{"formula": "W₄Se₇Te", "sg": "No. 8", "case": "(100) in-plane biaxial strain of -2.4%", "xc": "PBE+D3(BJ)", "mean atomic volume [Å³ per atom]": 20}
{"formula": "TiW", "sg": "No. 123", "xc": "PET-OMat-S (machine-learned potential)", "mean atomic volume [Å³ per atom]": 17}
{"formula": "Ni4Sb3S5", "sg": "R3", "xc": "GGA-PBEsol", "mean atomic volume [Å³ per atom]": 16}
{"formula": "SnC (tin monocarbide)", "sg": "No. 186", "case": "under an applied pressure of 8 GPa", "xc": "PET-OMat-S (machine-learned potential)", "mean atomic volume [Å³ per atom]": 15}
{"formula": "Mo₄IrPt₂Ag", "sg": "No. 25", "case": "(001) in-plane biaxial strain of +1.5%", "xc": "r²SCAN+rVV10", "mean atomic volume [Å³ per atom]": 15}
{"formula": "SrNi₂As₂", "sg": "No. 129", "xc": "PET-OMat-S (machine-learned potential)", "mean atomic volume [Å³ per atom]": 17}
{"formula": "Ti₂N₂ClBr", "sg": "No. 25", "case": "(001) in-plane biaxial strain of +0.75%", "xc": "PBE+D3(BJ)", "mean atomic volume [Å³ per atom]": 17}
{"formula": "alpha-cristobalite silicon dioxide", "xc": "revPBE+D3", "mean atomic volume [Å³ per atom]": 13, "measured": "volume = 14.27 Å³/atom (296 K, diffraction)"}
{"formula": "senarmontite (diantimony trioxide)", "xc": "MACE-MPA-0+D3(BJ) (machine-learned potential)", "mean atomic volume [Å³ per atom]": 18, "measured": "volume = 17.34 Å³/atom (diffraction)"}
{"formula": "PbMgSSe", "sg": "No. 156", "case": "under an applied pressure of 2 GPa", "xc": "SevenNet-l3i5 (machine-learned potential)", "mean atomic volume [Å³ per atom]": 30}
{"formula": "Y₂O₃ (yttrium(III) oxide)", "sg": "No. 191", "xc": "GGA-PBEsol", "mean atomic volume [Å³ per atom]": 18, "measured": "Y2O3 (Ia-3): volume = 14.87 Å³/atom (diffraction)"}
{"formula": "FeSb2", "sg": "Pnnm", "xc": "SevenNet-l3i5 (machine-learned potential)", "mean atomic volume [Å³ per atom]": 20, "measured": "volume = 20.32 Å³/atom (diffraction)"}